When tetragonal W2TiAl (P42/mmc) is calculated with r2SCAN, the room-temperature resistivity is 79 μΩ-cm.
When trigonal Lu2O2Se (P-3m1) is calculated with HISS+SOC, the computed minimum direct energy gap is 3.383 eV.
When orthorhombic Mo2PtCu (Pmm2) is calculated with EAM (force field), the V/N is 15 Å3/atom.
We ran PBEsol on monoclinic PbZn3TeSe3 (Pm) and found that its direction-averaged hole mass mh (harmonic mean) is 0.797 mₑ, its Hill-averaged shear modulus GH is 12.49 GPa, its Young's modulus (Voigt–Reuss–Hill average) is 34.06 GPa, its Hill-averaged Poisson ratio is 0.364 and its longitudinal sound speed in the polycrystalline material is 3.098 km/s.
When rhombohedral NaBiS2 (R-3m) is calculated with SCAN+rVV10, the computed minimum direct energy gap is 1.836 eV. In the lab, NaBiS2 (alloy, Fm-3m) shows a band gap of 1.4 eV (nanostructure, optical absorption).
We ran r²SCAN+D3(BJ)-ATM on rhombohedral CaSc2TiO6 (R3) (remark: doubtful) and found that its me* is 4.70 mₑ.
We ran LDA on Ti2Zr4B3C (C2) (remark: doubtful: it includes the strain energy of another functional's geometry) and found that its E_form is -0.4 eV per atom.
We ran r2SCAN on rhombohedral SrCaNBr (R3m) and found that its min. optical phonon freq. at Γ (imag. as negative) is 86.39 cm^-1, its mean κ_lat (T = 300 K) is 3.949 W/(m K), its lattice contribution to the thermal conductivity normal to the c axis at 300 K is 4.566 W/(m K), its c-axis lattice thermal conductivity at 300 K is 2.716 W/(m K) and its average lattice thermal conductivity of the isotopically pure crystal at 300 K is 3.987 W/(m K).